Crystal & Symmetry & Case & Functional & Remark & Theoretical minimum direct band gap [eV] & measured \\
\hline
rhombohedral ScIn$_2$GaO$_6$ & R3, #146 & uniaxially strained by +2% along [1$\bar{1}$00] & DFT (LDA) & - & 2.519 & - \\
Mg3ZnO4 & C2/m & - & GW (G0W0 from PBE) & - & 5.913 & - \\
B1 MgO & - & - & r2SCAN+D3(BJ) & - & 5.828 & band gap = 7.7 eV (rock salt) \\
monoclinic CuP$_2$ & P2$_1$/c, #14 & shear strain of +2.25% between the [010] and [001] directions & GLLB-SC & - & 1.536 & - \\
tetragonal LaBiGa$_2$O$_6$ & P4/mmm, #123 & - & rSCAN & - & 3.107 & - \\
tetragonal ZnSnO$_2$ & P4mm, #99 & - & HSE06@PBE & - & 2.424 & - \\
rhombohedral KLiTa$_2$O$_6$ & R3, #146 & (0001) plane strained biaxially by -0.75% & DFT (LDA) & - & 2.842 & - \\
tetragonal YNbO$_4$ & P$\bar{4}$m2, #115 & at a pressure of 3 GPa & GW (G0W0 from PBE) & - & 3.264 & YNbO4 (monoclinic fergusonite, C2/c) at ambient pressure: band gap = 4.56 eV (powder, 300 K, diffuse reflectance) \\
anatase-type ZrO2 & I41/amd & - & HSE06@PBE & - & 6.128 & ZrO2 (monoclinic, P21/c): smallest direct gap = 5.3 eV (electron energy loss spectroscopy) \\
B20 RuGe & P213 & +1% biaxial strain in the (111) plane & mBJ & - & 0.249 & unstrained RuGe (B20 cubic, P213): band gap = 0.15 eV (ceramic, electrical resistivity) \\
HfTiS$_6$ & - & two-dimensional crystal & DFT-HSE06 & - & 1.497 & - \\
monoclinic VNbO$_5$ & Pm, #6 & +1.6% biaxial (001) strain at constant perpendicular cell length & DFT-PBE & - & 1.264 & - \\
orthorhombic W$_3$MoS$_8$ & Imm2, #44 & (010) plane strained biaxially by +1% & DFT-r2SCAN & - & 1.663 & Mo0.25W0.75S2 (alloy, P63/mmc): band gap = 2.27 eV (1 layer, 300 K, scanning tunnelling spectroscopy) \\
monoclinic Zn$_6$WTeN$_8$ & Pm, #6 & uniaxially strained by +2.4% along [001] & HSE06@PBE & - & 2.588 & - \\
trigonal Ca$_2$NH & P$\bar{3}$m1, #164 & uniaxially strained by -2% along [0001] & GW (G0W0 from PBE) & doubtful: the result may have an error that comes from the set-up or the analysis & 2.178 & - \\
GaB2N2P & P3m1 & - & PBE0 & - & 2.953 & - \\
hexagonal InS & P$\bar{6}$m2, #187 & - & PBE0@PBE & - & 2.148 & InS (β, orthorhombic): smallest direct gap = 2.58 eV \\
rhombohedral LiHP$_2$O$_6$ & R32, #155 & - & HSE06@PBE & - & 5.185 & - \\
w-BN & P6$_3$mc, #186 & uniaxial ε_[1$\bar{1}$00] = +2%, ε$_⊥$ = 0 & WC & - & 7.952 & BN (hexagonal (layered), P63/mmc): smallest direct gap = 6.42 eV (film, 300 K, photocurrent excitation spectroscopy) \\
Zr$_4$S$_5$Se$_3$ & - & two-dimensional crystal & DFT-PBE & - & 0.724 & - \\
zinc-blende AlP & F$\bar{4}$3m, #216 & uniaxially strained by +1.5% along [001] & GW (G0W0 from PBE) & - & 4.062 & unstrained AlP (zincblende, F-43m): smallest direct gap = 3.58 eV (300 K) \\
orthorhombic PbHfS$_3$ & Pnma, #62 & uniaxially strained by -1.5% along [010] & HSE06@PBE & - & 2.362 & - \\
orthorhombic In$_2$AlN$_3$ & Cmc2$_1$, #36 & (100) plane strained biaxially by -0.8% & revPBE+D3(BJ) & - & 1.128 & - \\
monoclinic HfPtS$_4$ & P2/m, #10 & (100) plane strained biaxially by -2.4% & DFT-HSE06 & - & 1.801 & - \\